First-principles data

## ZnSnPAs (space group P3m1)
PBEsol results
cell volume per atom: 23.6 Å³/atom

## Ge5SiN8 (space group R-3m), +2% biaxial strain in the (10-10) plane
PBEsol results
strain-induced change in total energy: 12.68 meV/atom
average in-plane stress (tensile positive): 10.37 GPa

## β-SnSe (space group Cmcm), -1% uniaxial strain along [100]
rev-vdW-DF2 results
maximum first-shell bond length around selenium: 3.018 Å
mean strain normal to the load axis: 0.308 %

## V2PtNiSi4 (space group Pm)
LDA results
density of states within about 0.2 eV of the Fermi energy: 0.469 states/eV per atom

## TiZn2 (space group P63/mmc, hexagonal)
BLYP results
total magnetic moment per atom: 0.38 μB/atom

## MoFeNi2P2 (space group Amm2), +2% biaxial strain in the (001) plane, other dimensions held
PBEsol results
density of states within about 0.4 eV of the Fermi energy: 0.676 states/eV per atom
spin polarisation near the Fermi level: -31.71 %
largest local magnetic moment (spin contribution): 2.002 μ_B
strain-induced change in total energy: 13.01 meV/atom
average in-plane stress (tensile positive): 8.957 GPa

## Mn8CoNiO10 (space group P1, triclinic)
PBE+U results
cell length a: 3.420 Å
length of lattice vector b: 3.424 Å
length of lattice vector c: 26.80 Å

## AuCu3-type ThSn3 (space group Pm-3m, cubic), -3% equibiaxial strain in (001)
optB86b-vdW results
cell volume per atom: 25.9 Å³/atom
experiment: unstrained ThSn3 (Pm-3m): volume 26.31 Å³/atom (diffraction)

## graphite (C) (space group P63/mmc)
r2SCAN+rVV10 results
cell volume per atom: 8.7 Å³/atom
experiment: volume 8.82 Å³/atom (diffraction)

## Rb2BiNbO6 (space group Fm-3m, cubic)
r2SCAN results
ΔEf: -1.98 eV atom⁻¹

## HfZrMo2Si2 (space group Pmc21, orthorhombic), -1.6% equibiaxial strain in (001)
PBEsol results
cell volume per atom: 16.0 Å³/atom

## CaMnSe3 (space group I4/m, tetragonal), -0.75% equibiaxial strain in (110)
PBE results
remark: not the ground state; doubtful: the cell's symmetry or starting geometry may have kept it from a lower structure
mean nearest-neighbor separation: 2.614 Å
shortest bond length from Mn to its first coordination sphere: 2.393 Å
maximum first-shell bond length around manganese: 2.411 Å

## WMoN2 (space group P-3m1, trigonal)
PET-OMAD-S (machine-learned potential) results
isotropic shear modulus μ (Hill approximation): 207.5 GPa
Young's modulus (Voigt–Reuss–Hill average): 521.7 GPa
elastic stiffness c11: 548.6 GPa
elastic stiffness c12: 248.6 GPa
elastic stiffness c13: 241.8 GPa
elastic stiffness c33: 672.0 GPa

## C15 TaV2, uniaxial strain ∥ [001]: +1.5%
PET-MAD-S 1.6 (machine-learned potential) results
cell volume per atom: 15.0 Å³/atom
experiment: unstrained TaV2 (Fd-3m): volume 15.29 Å³/atom (diffraction)

## AlIn2GaO6 (space group R3, rhombohedral)
LDA results
ΔEf: -2.34 eV atom⁻¹

## L12 Pt3Fe
r2SCAN results
total magnetic moment per atom: 1.18 μB/atom
experiment: Fe0.25Pt0.75 (alloy, Fm-3m): saturation moment per atom 0.94 μB (4.2 K, magnetization)